Zn substituting for Fe (ZnFe) in Zr₃Fe (#123) (1 in 8) was studied in DFT-LDA (remark: doubtful), where its net spin moment of the cell equals 4.888 μB.
Within SevenNet-0 (machine-learned potential), C40 niobium disilicide (#181) is found to have a volume of 14.8 Å³/atom. Measurements on it find a volume of 14.60 Å³/atom (diffraction).